Computed values

According to PET-OMAD-S (machine-learned potential), NbV2Zn3 (No. 12) has a bulk modulus B of 153 GPa. At the AM05 level, ZrNbVW (No. 216) shows an atomic volume of 16.7 Å^3/atom. According to r2SCAN meta-GGA, TiSnS4 (I-4) (remark: doubtful: two programs disagree under PBEsol) has a lattice thermal conductivity perpendicular to the c axis at 300 K of 1.587 W/(m K). At the r2SCAN meta-GGA level, RbMnSe2 (No. 119) shows a total magnetic moment per atom of 1.00 μB per atom. According to HSE06 hybrid DFT, SiO2 (P6322) (+1.12% shear strain between [11-20] and [1-100]) has a computed lowest direct bandgap of 7.338 eV, a strain-induced change in total energy of 0.337 meV/atom and a σ_shear of 0.596 GPa. In the lab, unstrained SiO2 (P42/mnm) shows an optical gap of 8.75 eV (single crystal, 290 K, optical absorption threshold). At the PBE0 level, RbKNaP (No. 216) shows a computed band gap E_g of 2.20 eV. According to MACE-MPA-0 (machine-learned potential), LiScIrAs (No. 216) has a ΔH_f of -0.71 eV atom⁻¹. According to HSE06 hybrid DFT, Sc2N (No. 186) (+3.6% biaxial strain in (11-20), no Poisson relaxation) (remark: without LO-TO splitting) has a maximum zone-center phonon frequency (no LO-TO splitting) of 440 cm⁻¹. According to r2SCAN meta-GGA, Ti2N2O (Fmmm) has a computed band gap E_g of 0.99 eV. According to HSE06 hybrid DFT, Ag2CdZrTe4 (No. 121) has an atomic volume of 34.2 Å^3/atom. According to HSE06 hybrid DFT, LiTaPtHg (No. 216) (cell parameters taken from LiTaPtZn) has a computed band gap E_g of 1.54 eV. At the vdW-DF3-opt2 level, ordered In0.5Ga0.5Y2N3 (No. 8) shows a ΔH_f of -1.20 eV atom⁻¹.